Calculated properties

Calculations on Nd4N2Se3 (No. 15) with DFT-r2SCAN yield a volume of 24 Å³ per atom. Measurements on it find a volume of 23.47 Å³/atom (diffraction).
With DFT-r2SCAN, we obtain for Sc6SiSe3S2 (C2/m) an elastic constant (C44) of 71.3 GPa, an elastic constant (C55) of 71.6 GPa, an elastic constant (C66) of 57.6 GPa, an elastic constant (C15) of -20.2 GPa, an elastic constant (C25) of 20.0 GPa and an elastic constant (C35) of -0.3 GPa.